[DFT (PBEsol)] SZn (No. 186), (0001) in-plane biaxial strain of +1%: lowest zone-center optical phonon frequency (negative if imaginary) = 17.73 1/cm, mean clamped-ion dielectric constant = 6.096, long-wavelength index of refraction (isotropic average) = 2.469, ne − no = -0.015; vs measured: unstrained SZn (wurtzite, P63mc): size of the birefringence 0.004 (single crystal, at 1400 nm); unstrained SZn (zincblende, F-43m): electronic permittivity 5, refractive index 2.4 (300 K)
[MGGAC] LuO₇ScSi₂ (No. 5): CBM effective mass = 1.99 m₀
[mBEEF] cubic CdO₂ (No. 205), (110) in-plane biaxial strain of -3.6%: atomic volume = 12.6 Å3/atom
[DFT (PBEsol)] BeO (No. 216), (001) in-plane biaxial strain of -3%: atomic volume = 6.6 Å3/atom; vs measured: unstrained BeO (P63mc): volume 6.90 Å³/atom (diffraction)
[PET-OMAD-S+D3(BJ) (machine-learned potential)] SSe₂Te₂Zn₅ (No. 160): shear modulus (VRH average) = 26.17 GPa, E_Hill = 68.96 GPa, elastic stiffness coefficient c11 = 105.0 GPa, elastic stiffness coefficient c12 = 43.78 GPa, elastic stiffness coefficient c13 = 38.69 GPa, elastic stiffness coefficient c33 = 115.3 GPa
[BEEF-vdW] Au4Ge4BiSb3 (P3m1): density of states N(E) averaged over approximately EF ± 0.4 eV = 0.530 states/eV per atom, ΔH_mix relative to AuGeBi (P3m1) and AuGeSb (P3m1) = 2.865 meV atom⁻¹
[r2SCAN meta-GGA] AgBr₆Cs₂P (No. 225): atomic volume = 31.9 Å3/atom
[r2SCANh] Ac₂BrNO (No. 119): calculated band gap = 1.84 eV